First-principles data

orthorhombic ordered Ge0.5Si0.5O2 (Cmmm, #65), [100] axis strained uniaxially by +0.75% by rigid-ion Morse (force field) → energy relative to the unstrained cell 0.524 meV/atom, uniaxial stress, positive in tension 2.485 GPa
monoclinic InSbAl2N4 (Pm, #6) by DFT-PBEsol → volume 13 Å³ per atom
tetragonal ordered In0.5Al0.5YN2 (P-4m2, #115), [100] axis strained uniaxially by -0.5% by HSE06@PBE → calculated band gap 1.2 eV
beta-Ga2O3 (C2/m), +1% uniaxial strain along [010] by DFT-PBEsol → lattice constant a 12.22 Å, lattice constant b 3.081 Å, lattice constant c 5.815 Å, density 5.859 g/cm³, mean distance to the nearest neighbour 1.868 Å, shortest distance from O to its first shell of neighbours 1.840 Å; vs experiment: Ga2O3 (C2/m): a = 4.982, c = 13.433 Å (298 K, on the paper's own axes); unstrained Ga2O3 (β, C2/m): density 5.88 g/cm³ (X-ray density)
rhombohedral ordered CdSe0.5Te0.5 (R3m, #160), under biaxial strain of -1% in the (0001) plane by DFT-PBE (remark: without LO-TO splitting) → highest zone-center phonon 164 cm⁻¹
rhombohedral MoCo intermetallic (R-3m, #166) by DFT-PBE → lattice constant a 2.673 Å, lattice constant c 12.98 Å, density 9.601 g/cm³, mean distance to the nearest neighbour 2.658 Å, shortest distance from Mo to its first shell of neighbours 2.658 Å, longest distance from Mo to its first shell of neighbours 2.673 Å
CoB (Cmcm), +1.2% uniaxial strain along [100] by DFT (LDA) → volume 7 Å³ per atom; vs experiment: unstrained CoB (Pnma): volume 7.86 Å³/atom (diffraction)
SnSTe, sheet, on the lattice of MoSTe by DFT-r2SCAN → density of states within about 0.2 eV of the Fermi level 0.611 states/eV per atom
hexagonal CrMnZnAl9 intermetallic (P-6m2, #187) by SevenNet-0 (machine-learned potential) (remark: without LO-TO splitting) → highest zone-center phonon 365 cm⁻¹
monoclinic cobalt nickel silicide (Co3NiSi8) (C2/m, #12), under biaxial strain of +0.5% in the (001) plane by DFT-PBEsol → density of states within about 0.4 eV of the Fermi level 0.267 states/eV per atom, energy relative to the unstrained cell 0.486 meV/atom, mean in-plane stress, positive in tension 1.358 GPa
orthorhombic TaW intermetallic (Cmm2, #35) by PW91 → density of states within about 0.2 eV of the Fermi level 0.717 states/eV per atom
orthorhombic Ru5Rh intermetallic (Pmm2, #25) by DFT-PBE → longest distance from Ru to its first shell of neighbours 2.731 Å
orthorhombic YTaO4 (yttrium tantalate) (Cmmm, #65) by WC (remark: without LO-TO splitting) → highest zone-center phonon 806 cm⁻¹; vs experiment: YTaO4 (C2/c): highest zone-centre phonon 825 cm⁻¹ (powder, Raman at room temperature)
ZrNI (R-3m), -1% biaxial strain in the (0001) plane by r2SCAN+rVV10 → volume 21 Å³ per atom
monoclinic titanium ruthenium oxide (TiRu3O8) (C2/m, #12), ε = -3% along [001], all other strain components zero by GFN1-xTB (tight binding) → energy relative to the unstrained cell 4.988 meV/atom, uniaxial stress, positive in tension -6.482 GPa
trigonal aluminum scandium indium nitride (AlScInN3) (P3m1, #156) by DFT-PBE (remark: without LO-TO splitting) → highest zone-center phonon 646 cm⁻¹
Janus SnSSe (P3m1, #156) by optB88-vdW (remark: without LO-TO splitting) → highest zone-center phonon 289 cm⁻¹
alpha-pentatantalum trisilicide (I4/mcm, #140), under biaxial strain of -1% in the (110) plane by PET-MAD-S 1.6 (machine-learned potential) → energy relative to the unstrained cell 4.177 meV/atom, mean in-plane stress, positive in tension -4.273 GPa
trigonal hafnium zirconium tin sulfide (HfZrSnS6) (P3m1, #156) by PBE+D3(BJ) → volume 22 Å³ per atom
cubic BaTiO3 (barium titanate) (Pm-3m, #221), in the unit cell of PbTiO3 by RPBE (remark: doubtful) → hole mass (harmonic mean over directions) 1.073 m_e
monoclinic hafnium titanium tin sulfide (Hf2TiSnS8) (Cm, #8), (100)-plane biaxial strain: +3%, cell clamped out of plane by MACE-MPA-0+D3(BJ) (machine-learned potential) → energy relative to the unstrained cell 20.24 meV/atom, mean in-plane stress, positive in tension 4.774 GPa
trigonal WHf3Se2Te6 (P3m1, #156) by rev-vdW-DF2 → volume 27 Å³ per atom
ZrNb3Si4 (Pmm2) by DFT-PBE → density of states within about 0.2 eV of the Fermi level 0.490 states/eV per atom
B2 LaZn by DFT-PBE → elastic constant C44 35.42 GPa, Poisson's ratio (Hill average) 0.264, longitudinal speed of sound in a polycrystal 3.591 km/s, transverse speed of sound in a polycrystal 2.032 km/s, elastic Debye temperature 225.1 K
HgZnTe2 (P-4m2), -2.25% uniaxial strain along [110] by DFT-PBE → lowest optical phonon at the zone centre (negative if imaginary) 29.33 cm⁻¹
rhombohedral silver copper bromide (Ag3CuBr4) (R-3m, #166) by GFN1-xTB (tight binding) (remark: without LO-TO splitting) → highest zone-center phonon 155 cm⁻¹
orthorhombic Ba2Hf2O5S (Pmmm, #47) by WC (remark: doubtful: it includes the strain energy of another functional's geometry) → formation energy -3.0 eV per atom
hexagonal AgAu4Al intermetallic (P-6m2, #187) by DFT-PBE → density of states within about 0.2 eV of the Fermi level 0.292 states/eV per atom
orthorhombic strontium zirconium tin oxide (Sr2ZrSnO6) (Pmm2, #25) by SevenNet-l3i5 (machine-learned potential) (remark: without LO-TO splitting) → highest zone-center phonon 742 cm⁻¹
hexagonal InGaO3 (P6_3/mmc, #194), [0001] axis strained uniaxially by -1.5% by r2SCAN+rVV10 → calculated band gap 2.2 eV; vs experiment: unstrained InGaO3 (β-Ga2O3 type, C2/m): band gap 3.3 eV (approximate)
TaS2 (tantalum disulfide), 2D slab, both in-plane lattice constants changed by +2.4% by DFT-PBE → work function 6.1 eV
cubic KPdIn intermetallic (F-43m, #216), at 1.5 GPa by DFT-PBE → density of states within about 0.2 eV of the Fermi level 0.522 states/eV per atom